bismuth iron molybdate (Bi3FeMo2O12) [C2/c, no. 15] was studied in revPBE+D3 (remark: D3 may have made this false), where its lattice parameter along the a axis equals 16.936 Å, its lattice parameter b equals 11.733 Å, its c lattice constant equals 5.294 Å and its crystallographic angle β equals 107.64 °.
Within r²SCAN0, monoclinic sodium nickelate is found to have a lattice parameter along the a axis of 5.297 Å, a lattice parameter b of 2.789 Å, a c lattice constant of 5.550 Å and a crystallographic angle β of 110.93 °. In the lab, NaNiO2 (C2/m) shows a = 5.321, b = 2.844, c = 5.582 Å (powder diffraction, on the paper's own axes).
Within BEEF-vdW, η-TiNi3 [P63/mmc, no. 194] is found to have a lattice parameter along the a axis of 5.129 Å and a c lattice constant of 8.381 Å. As measured, it has a = 5.106, c = 8.307 Å (eta, hexagonal).
Within r2SCAN meta-GGA, α-lithia is found to have a lattice parameter along the a axis of 4.584 Å. As measured, it has a = 4.619 Å (antifluorite).